DFT results

At the PBEsol ΔSCF, scaled to measurement level, Ba₂LuSi₂O₆F₃ [#123] shows an estimated position of the lowest-energy 4f–5d absorption of trivalent cerium of 3.36 eV. According to r²SCAN+U ΔSCF, scaled to measurement, Ba₂LuZrHO₅ [#107] has an estimated position of the lowest-energy 4f–5d absorption of trivalent cerium of 2.29 eV. At the r²SCAN+U ΔSCF, scaled to measurement level, Y₂ThGeON₄ [#140] shows an estimated position of the lowest-energy 4f–5d absorption of trivalent cerium of 1.83 eV. According to PBEsol ΔSCF, scaled to measurement, Sr₃GdB₃N₆ [#166] has an estimated position of the lowest-energy 4f–5d absorption of trivalent cerium of 2.24 eV. According to r²SCAN+U ΔSCF, scaled to measurement, ordered LiSrGa₀.₇₅Al₀.₂₅N₂ [#6] has an estimated position of the lowest-energy 4f–5d absorption of trivalent cerium of 2.29 eV. According to r²SCAN+U ΔSCF, scaled to measurement, LiGdSi2N4 [Pca21] has an estimated position of the lowest-energy 4f–5d absorption of trivalent cerium of 2.39 eV. According to r²SCAN+U ΔSCF, scaled to measurement, Cs2KLaH6 [Fm-3m] has an estimated position of the lowest-energy 4f–5d absorption of trivalent cerium of 2.20 eV. According to r²SCAN+U ΔSCF, scaled to measurement, Rb3Ca2NbO6 [C2/m] has an estimated position of the lowest-energy 4f–5d absorption of trivalent cerium of 2.10 eV. According to r²SCAN+U ΔSCF, scaled to measurement, CaAlSiN₃ [#9] has an estimated position of the lowest-energy 4f–5d absorption of trivalent cerium of 2.66 eV. At the PBEsol ΔSCF, scaled to measurement level, BaY₂SiO₃N₂ [#108] shows an estimated position of the lowest-energy 4f–5d absorption of trivalent cerium of 2.40 eV. According to r²SCAN+U ΔSCF, scaled to measurement, ordered LiBa₀.₅Sr₀.₅GaN₂ [#14] has an estimated position of the lowest-energy 4f–5d absorption of trivalent cerium of 2.28 eV. At the r²SCAN+U ΔSCF, scaled to measurement level, LiSr2Mg2AlN4 [P1] shows an estimated position of the lowest-energy 4f–5d absorption of trivalent cerium of 2.00 eV. At the PBEsol ΔSCF, scaled to measurement level, La₃Lu₂Al₃O₁₂ [#230] shows an estimated position of the lowest-energy 4f–5d absorption of trivalent cerium of 2.50 eV. At the r²SCAN+U ΔSCF, scaled to measurement level, Ba₂P₂S₆ [#14] shows an estimated position of the lowest-energy 4f–5d absorption of trivalent cerium of 3.43 eV. At the PBEsol ΔSCF, scaled to measurement level, Cs3Rb3Sr4Nb2O12 [C2/m] shows an estimated position of the lowest-energy 4f–5d absorption of trivalent cerium of 2.31 eV. According to r²SCAN+U ΔSCF, scaled to measurement, Lu₂OCl₄ [#86] has an estimated position of the lowest-energy 4f–5d absorption of trivalent cerium of 3.57 eV.